First-principles data

[r2SCAN] hexagonal perovskite Ba5Nb4O15(0001) surface: non-dissociative H2 adsorption energy with the r2SCAN functional = -0.10 eV
[r2SCAN+U] Ti2TaO6 [#12]: bulk modulus B = 246 GPa
[r2SCAN+U] Li4Ni3V3Sb2O16 [#12]: E_form = -1.99 eV/atom
[r2SCAN] BaPd2Bi2 [P21/m], (013) surface: γ_surf = 0.63 J m-2
[r2SCAN] ZrAg20Au15 [#25]: G-modulus = 27 GPa, Young's modulus = 76 GPa
[r2SCAN] ordered Mg0.8Cd0.2Ag(001) surface [#123]: γ_surf = 1.03 J m-2
[HSE06] monoclinic Ga2S3: calculated band-gap energy = 2.96 eV; vs measured: band gap 3.2 eV
[r2SCAN] Zn5Al2S8 [#5]: G-modulus = 33 GPa, Young's modulus = 86 GPa
[r2SCAN] PdHf15N8 [Imm2], dilute Pd solute: dopant solution energy = 2.45 eV, dopant solution enthalpy ΔH_sol at the solid solubility limit = 3.98 eV, impurity relaxation volume Ω_rel = -1.3 Å³, solute-vacancy binding energy = 1.11 eV
[r2SCAN] CaRh2Sn(210) surface [#225]: electron work function = 3.21 eV
[r2SCAN] BaSnSb2 [#129]: E_form = -0.46 eV/atom
[RPBE] Cs2Mo9Te10 [R-3], (10-11) surface: RPBE ΔE_ads(*H) = 0.33 eV
[r2SCAN] Hf3NiN [#63]: E_form = -1.08 eV/atom
[rev-vdW-DF2] delta-Sb2Te: atomic volume = 32.0 A^3/atom
[r2SCAN] MnCo4 [#87]: atomic volume = 11.4 A^3/atom
[r2SCAN] Ta5B6 [#65], N in dilute solid solution: E_sol(N) = 1.21 eV, enthalpy of solution of N at saturation = 3.48 eV, ΔV per N atom = 2.9 Å³
[the study of adsorption in BEEF-vdW (on RPBE's structures)] TiMoB2 [Amm2], (001) surface: Bayesian error estimate σ for the adsorption energy of hydrogen (BEEF-vdW) = 0.09 eV, Bayesian error estimate σ for the adsorption energy of chlorine (BEEF-vdW) = 0.18 eV, BEEF-vdW ensemble uncertainty in the adsorption energy difference between H and Cl = 0.12 eV
[r2SCAN] ordered Mg0.0625Zn1.9375OSe(11-1) surface [#5]: γ_surf = 0.59 J m-2
[r2SCAN] Ta2Pd9Ag [#139]: calculated density = 12.90 g/cc, formation energy with respect to competing phases = 22 meV per atom, atomization energy per atom = 5.01 eV/atom, electronic DOS g(EF) = 0.32 per eV per atom
[RPA, on RPBE's structures] YPt5As [P4/mmm], (001) surface: E_ads(H) from the RPA = -0.36 eV, CO adsorption energy (RPA) = -0.95 eV, RPA adsorption energy of H relative to that of CO = 0.59 eV
[r2SCAN] Ti3Rh5 [#55]: atomic volume = 14.3 A^3/atom; vs measured: volume 14.24 Å³/atom (diffraction)
[HSE06] monoclinic Sr2SiO4: atomic volume = 14.1 A^3/atom
[r2SCAN] Y3Mg2Pd3 [#63]: calculated density = 5.93 g/cc, formation energy with respect to competing phases = 48 meV per atom, atomization energy per atom = 4.21 eV/atom, electronic DOS g(EF) = 0.74 per eV per atom
[r2SCAN+rVV10] C3H3O3N7 [P-1]: G-modulus = 9 GPa, Young's modulus = 22 GPa
[r2SCAN] Mg3WO6(21-34) surface [#148]: γ_surf = 1.28 J m-2
[r2SCAN] DyCoSi [Pnma]: G-modulus = 62 GPa, Young's modulus = 153 GPa
[HSEsol] InAl31Sb16P16 [C2]: E_form = -0.44 eV/atom
[r2SCAN+rVV10] Er2Mg3Ru [P4/mmm]: bulk modulus B = 55 GPa
[rev-vdW-DF2] NbTe3 [P21/m], (101) surface: electron work function = 4.61 eV
[r2SCAN+rVV10] Sm2TlTe [#166] (remark: 4f moments left out): total magnetic moment per atom = 0.00 μB per atom
[r2SCAN] CaNi2Al [#194]: bulk modulus B = 69 GPa
[r2SCAN] Zn3WN4(230) surface [#31]: γ_surf = 1.07 J m-2